First-principles data

[r2SCAN meta-GGA] Ta3CaN (Cmcm): E_f = -0.13 eV/atom
[DFT (PBEsol)] orthorhombic Co3Ir (Imm2): ρ = 13.38 g/cm³, nearest-neighbor distance averaged over all atoms = 2.495 angstrom, cell parameter a = 2.573 angstrom, lattice constant b = 8.128 angstrom, length of lattice vector c = 4.381 angstrom, average nearest-neighbor distance at the 12-coordinate Ir site = 2.533 angstrom
[r2SCAN meta-GGA] B19 MoRh (Pmma): cell parameter a = 4.408 angstrom, lattice constant b = 2.738 angstrom, length of lattice vector c = 4.816 angstrom, ρ = 11.36 g/cm³, nearest-neighbor distance averaged over all atoms = 2.700 angstrom, shortest Mo nearest-neighbour distance = 2.700 angstrom
[DFT-LDA] demicheleite-(Br) (BiSBr), +2.4% biaxial strain in the (010) plane (remark: doubtful): direction-averaged hole mass mh (harmonic mean) = 1.366 mₑ
[DFT (PBEsol)] tetragonal ZnCu2Ba2O2S2 (I4/mmm): bulk modulus B = 84 GPa
[HSE06 hybrid DFT] monoclinic NbFeSr2O6 (C2/m), +2.4% uniaxial strain along [010] (remark: not the ground state): cell parameter a = 9.639 angstrom, lattice constant b = 5.733 angstrom, length of lattice vector c = 5.594 angstrom, ρ = 5.542 g/cm³, nearest-neighbor distance averaged over all atoms = 2.093 angstrom, shortest Fe nearest-neighbour distance = 1.992 angstrom
[DFT-LDA] zinc-blende GaSb (F-43m), -2.4% biaxial strain in the (001) plane (remark: without LO-TO splitting): highest Γ-point phonon frequency = 241 cm⁻¹; vs lab value: GaSb (F-43m): highest zone-centre phonon = 226 cm⁻¹ (by Raman scattering, on a bulk sample)
[SevenNet-l3i5+D3(BJ) (machine-learned potential)] Cs2KHfOF5 (I4mm) (remark: without LO-TO splitting): highest Γ-point phonon frequency = 748 cm⁻¹
[rVV10] HfVSeTe3 (Pm): bulk modulus B = 34 GPa
[B1WC] rhombohedral Bi3SbSeTe5 (R3m), +3% biaxial strain in the (0001) plane: theoretical band-gap energy = 0.69 eV
[HSE03] orthorhombic HgZn2MgSe4 (Fmm2) (remark: doubtful: it includes the strain energy of another functional's geometry): energy relative to the I-4 ordering = 5.495 meV per atom
[MS0] triclinic C6H8N10O10 (P-1), +0.5% biaxial strain in the (001) plane: theoretical band-gap energy = 2.72 eV
[LAK] triclinic C5H5NTe3 (P-1): average electron effective mass = 1.08 mₑ
[AM05] monoclinic Sc3LuC3 (Cc) (remark: doubtful: the gap is so narrow that the bands may be inverted): average electron effective mass = 0.12 mₑ
[r2SCAN meta-GGA] tetragonal Cd3SnSe4 (I4/mmm), -1% biaxial strain in the (001) plane: perpendicular strain ε⊥ along the (001) normal = 0.674 %
[r2SCAN meta-GGA] V4GaS8 (F-43m), +1.5% biaxial strain in the (001) plane, other dimensions held: electronic density of states near the Fermi level (within about 0.4 eV) = 0.670 states/eV per atom, average in-plane stress (tensile positive) = 2.762 GPa
[DD-r2SCANH] C5H8O3 (C2/c): theoretical Eg^dir = 11.04 eV
[DFT (PBEsol)] tetragonal WMnB (P4/mbm): Debye temperature from elastic constants = 543.0 K
[HSE06 hybrid DFT] monoclinic PtPdLaGe2 (C2) (remark: doubtful: it includes the strain energy of another functional's geometry): E_f = -1.02 eV/atom
[TASK] NaCl-type ScSe, -4.5% biaxial strain in the (111) plane, other dimensions held: electronic density of states near the Fermi level (within about 0.2 eV) = 0.507 states/eV per atom, average electron speed at the Fermi level = 7.436 10⁵ m/s
[r2SCAN meta-GGA] γ-FeSi2: ρ = 4.877 g/cm³, nearest-neighbor distance averaged over all atoms = 2.314 angstrom, cell parameter a = 5.343 angstrom, minimum pair distance r_min around Fe sites = 2.314 angstrom; vs lab value: a = 5.43 Å (γ, cubic CaF2 type, metastable phase); FeSi2 (Cmce): density = 4.9 g/cm³ (300 K)
[SevenNet-l3i5 (machine-learned potential)] Pd3Ni5 (Cmmm): V/N = 12.8 Å³ per atom
[rev-vdW-DF2] trigonal ZrHf3S7Se (P3m1): theoretical Eg^dir = 1.009 eV
[OFR2] TiIr (P4/mmm), -2.4% uniaxial strain along [001], other dimensions held: electronic density of states near the Fermi level (within about 0.2 eV) = 0.922 states/eV per atom, average electron speed at the Fermi level = 4.298 10⁵ m/s, axial stress under uniaxial loading (tensile positive) = -9.024 GPa
[HSE06+D3] urea (CH4N2O) (P-421m), at 2 GPa: theoretical Eg^dir = 6.841 eV, direction-averaged hole mass mh (harmonic mean) = 4.495 mₑ; vs lab value: CH4N2O (P-421m) at ambient pressure: optical gap = 6.18 eV (optical data)
[AM05] monoclinic Sn3AgAu3 (Cm) (remark: doubtful: it includes the strain energy of another functional's geometry): E_f = -0.03 eV/atom
[r2SCAN meta-GGA] hexagonal Pd2Te (P63/mmc): V/N = 19.5 Å³ per atom
[WC] triclinic Au2SrGeS2Se2 (P1) (remark: doubtful: it includes the strain energy of another functional's geometry): energy relative to the C2 ordering = 9.865 meV per atom
[DFT (PBEsol)] orthorhombic BiCa8SbTe4Br2 (C222) (remark: doubtful): average electron effective mass = 0.27 mₑ
[r2SCAN+D3(BJ)] C4H20Cl6Ir2O6 (P-1), +3% uniaxial strain along [100] (remark: doubtful): direction-averaged hole mass mh (harmonic mean) = 7.573 mₑ
[PET-MAD-S 1.6 (machine-learned potential)] rhombohedral Nb3TiCN3 (R3m), -1.5% biaxial strain in the (10-10) plane: V/N = 10.5 Å³ per atom
[SevenNet-l3i5 (machine-learned potential)] PbTi2SnO6 (Fm-3m), at 8 GPa: V/N = 11.9 Å³ per atom